Computed values

NTa$_2$ (space group P$\bar{3}$1m, #162), Sb$_\text{Ta}$, 16.7% Sb doping by DFT (PBEsol) => density of electronic states g(E) within roughly 0.4 eV on either side of the Fermi level 0.368 states/eV per atom
ScAlO3 (space group R3c), Zr substituting for Al, 25% Zr by DFT (PBEsol) => lattice parameter a 5.147 Å, lattice constant c 13.67 Å, average distance from the impurity site to the 6 nearest atoms 2.116 Å, relative change in volume per atom 7.136 %
YCN (space group C2/m), (010) surface, 5.6 Å film by HSE06 hybrid DFT => calculated lowest direct bandgap 0.959 eV
InGa3N2As2 (space group Pm) by PET-OMat-S (machine-learned potential) => atomic volume 18.2 Å³ per atom
AgLiO$_6$Ta$_2$ (space group R3, #146), Cu$_\text{Ag}$, 1/4 substitution by DFT (PBEsol) (remark: doubtful) => energy of substitution -0.14 eV
A-type La$_2$O$_3$, (0001) surface plane, film thickness 18.1 Å by DFT (PBEsol) => calculated band gap 3.90 eV [observed: bulk La2O3 (P-3m1): band gap = 6.0 eV]
InAlS3 (space group R3c) by DFT (PBEsol) => lattice parameter a 6.296 Å, lattice constant c 16.82 Å
CuAu-ordered In$_{0.5}$Ga$_{0.5}$Sb (space group P$\bar{4}$m2, #115), Cd$_\text{Ga}$, 12.5% Cd doping by DFT (PBE) => lattice parameter a 4.560 Å, lattice constant c 6.448 Å, average distance from the impurity site to the 4 nearest atoms 2.833 Å, relative change in volume per atom 0.908 %
O$_2$Sn (space group P3$_1$21, #152), (0001) surface plane, film thickness 12.5 Å by DFT (PBEsol) => calculated band gap 1.54 eV [observed: bulk O2Sn (P42/mnm): band gap = 3.6 eV (bulk)]
S$_6$SnTaZr, nanosheet by DFT (PBE) => WF 5.59 eV
ordered InSe$_{0.5}$S$_{0.5}$ (space group R3m, #160) by BLYP+D3 => atomic volume 29.7 Å³ per atom
cubic Rb2KScH6 (space group #225), (110) surface plane, 13.0 Å slab by DFT (PBE) => calculated lowest direct bandgap 2.732 eV
GaInO$_4$Zn (space group R3m, #160), In$_\text{Ga}$[0], 28-atom cell, μ$_i$ = μ$_i$(pure element) by DFT (PBE) => formation enthalpy 1.25 eV
CN$_2$Nb$_2$W (space group Amm2, #38), v$_\text{N}$[0] (next to 2 Nb and 4 W), 30 atoms per supercell by DFT (PBEsol) => density of electronic states g(E) within roughly 0.4 eV on either side of the Fermi level 0.334 states/eV per atom
ordered Zn$_{0.5}$Cd$_{0.5}$O (space group P4/mmm, #123) by r2SCAN meta-GGA => lattice parameter a 3.201 Å, lattice constant c 4.515 Å, mass per unit volume 7.528 g/cc, mean NN distance 2.258 Å, separation of the closest pair of atoms 2.258 Å
GaP (space group R-3m), under +0.75% of biaxial strain in the (0001) plane by DFT (PBEsol) => lattice parameter a 3.856 Å, lattice constant c 19.03 Å
AlSc$_2$ (space group P6$_3$/mmc, #194), (11$\bar{2}$0) surface plane, film thickness 12.2 Å by PET-MAD-S 1.6 (machine-learned potential) => surface energy σ 1.42 J m⁻²
LiCuGa2S4 (space group Fmm2) by SevenNet-0 (machine-learned potential) => atomic volume 19.5 Å³ per atom
Mo$_2$NbS$_8$W (space group P1, #1), As$_\text{S}$ (site 5 of 8), 1/24 substitution by PBE+D3(BJ) => energy of substitution 1.92 eV
HfO$_4$Sn (space group Pmn2$_1$, #31), Pb$_\text{Sn}$, 1/4 substitution by DFT-LDA => calculated maximum bandgap in the neighbourhood of the Fermi energy 1.435 eV, calculated HOMO-LUMO energy gap ΔE$_{HL}$ 1.435 eV
In$_2$N$_5$Sc$_2$Y (space group C2/m, #12) by DFT (PBEsol) => calculated maximum bandgap in the neighbourhood of the Fermi energy 1.362 eV, calculated HOMO-LUMO energy gap ΔE$_{HL}$ 1.362 eV
YB4 (space group P4/mbm), (100) surface, 10.5 Å film by DFT (PBE) => density of electronic states g(E) within roughly 0.2 eV on either side of the Fermi level 0.226 states/eV per atom
GeN$_4$Si$_2$ (space group Pm, #6), Se$_\text{N}$ (site 4 of 8), 1/16 substitution by PBE+D3(BJ) (remark: doubtful: it includes the strain energy of another functional's geometry) => energy of substitution 5.46 eV
LaOI (space group P4/nmm) by PBE+D3(BJ) => total (electronic + ionic) dielectric constant 13.1
fcc Au, (110) surface plane, film thickness 4.3 Å by DFT (PBEsol) => WF 5.30 eV [observed: work function = 5.37 eV (fcc, (110) face)]
GaGeIn$_3$Te$_5$ (space group C2, #5), As$_\text{Te}$ (site 5 of 5), 1/15 substitution by rev-vdW-DF2 (remark: doubtful: it includes the strain energy of another functional's geometry) => energy of substitution 0.53 eV
C$_3$Hf$_2$N$_2$NbZr$_2$ (space group Imm2, #44) by PET-MAD-S 1.6 (machine-learned potential) => atomic volume 12.1 Å³ per atom
PdPtSi$_2$Ti$_2$ (space group Pmn2$_1$, #31) by DFT (PBE) => E$_f$ -0.93 eV per atom
Al$_3$AsP$_2$ (space group Imm2, #44), (010) surface plane, film thickness 17.6 Å by PBE0@PBE => electron affinity χ 4.04 eV
ordered W$_{0.5}$Mo$_{0.5}$Al$_5$ (space group P312, #149), W$_\text{Al}$[0] (site 5 of 5), 36-atom cell, μ$_i$ = μ$_i$(pure element) by vdW-DF-cx (remark: doubtful: it includes the strain energy of another functional's geometry) => formation enthalpy 1.31 eV
GeSiW (space group I4mm, #107), Sb$_\text{Ge}$, 20% Sb doping by DFT (PBEsol) => lattice parameter a 3.286 Å, lattice constant c 8.141 Å, average distance from the impurity site to the 10 nearest atoms 2.751 Å, relative change in volume per atom 3.420 %
Al$_3$Ga$_3$N$_5$P (space group P3m1, #156), P$_\text{N}$[0] (site 1 of 5), 36 atoms per supercell by r2SCAN meta-GGA => average outward breathing displacement of the defect's nearest neighbours 0.317 Å, maximum host-atom displacement 0.501 Å